Simulation summary

ordered Hf0.5Ti0.5N (I41/amd, #141), neutral missing Ti atom (VTi), 32-atom cell | PBEsol+DMFT | largest local d moment surviving at long times in the paramagnet 0.147 μ_B | largest instantaneous d-shell magnetic moment 1.461 μ_B
Al6As5N (P31m, #157) | PBE0 | calculated E_g 2.21 eV
RuCoYGe2 (I-4m2, #119), (100) facet, 4.0 Å film | PBEsol+SOC (remark: doubtful) | magnetic moment per atom 0.16 μB per atom
SnFe2Sr2BaO9 (P-3m1, #164) | HSE | formation energy from the elements -2.07 eV/atom
Cr5V3 (P4/mmm, #123), neutral missing Cr atom (Va_Cr) (next to 8 V), 32-atom cell | HSE | near-Fermi-level density of states (DOS, window half-width ≈ 0.4 eV) 0.538 states/eV per atom
Nb8Sn (I4/mmm), (110) surface, 13.9 Å film | r2SCAN+SOC | near-Fermi-level density of states (DOS, window half-width ≈ 0.2 eV) 1.163 states/eV per atom
NiMoF6 (R-3), neutral Cu interstitial, 32-atom cell, from the pure elements | GGA-PBEsol | formation enthalpy 2.31 eV
NaCdSbS3 (C2/c), (001) surface, 16.5 Å film | LAK | IP 5.14 eV
Al6CuRu5 (C2/m, #12), Pb substituting for Al (PbAl) (next to 6 Al, 2 Cu and 6 Ru), 1 in 12 | r²SCAN | cell parameter a 7.416 Å | b lattice parameter 12.71 Å | c 4.224 Å | mean dopant-site bond length (CN = 14) 2.836 Å | atomic volume change ΔΩ/Ω_0 3.242 %
theta-aluminium oxide | HSE | cell parameter a 11.80 Å | b lattice parameter 2.908 Å | c 5.614 Å [experimental value: a = 11.854, b = 2.904, c = 5.622 Å (neutron powder diffraction, on the paper's own axes)]
Pt8Ti (I4/mmm, #139) | DFT-LDA | near-Fermi-level density of states (DOS, window half-width ≈ 0.4 eV) 0.841 states/eV per atom
Al2Ag3Sr (Cmcm, #63), neutral N at an interstitial site (N_i), 24-atom cell, from the pure elements | r²SCAN | formation enthalpy -0.49 eV